{"formula": "CuAl2O4", "sg": "Fd-3m", "xc": "CHGNet 0.3.0 (machine-learned potential)", "polycrystalline longitudinal sound velocity [km s⁻¹]": 7.605, "vt (polycrystal) [km s⁻¹]": 3.454, "Debye temperature from elastic constants [K]": 544.0}
{"formula": "WTiTe4", "sg": "Cm", "xc": "DFT-LDA", "volume [Å3/atom]": 25}
{"formula": "C15 Co2Ta", "sg": "Fd-3m", "case": "+1.2% uniaxial strain parallel to [001]", "xc": "EAM (force field)", "volume [Å3/atom]": 13, "measured": "unstrained Co2Ta (Fd-3m): volume 12.59 Å³/atom (diffraction)"}
{"formula": "rhombohedral Ti4MgO8", "sg": "R-3m", "xc": "r²SCAN", "volume [Å3/atom]": 11}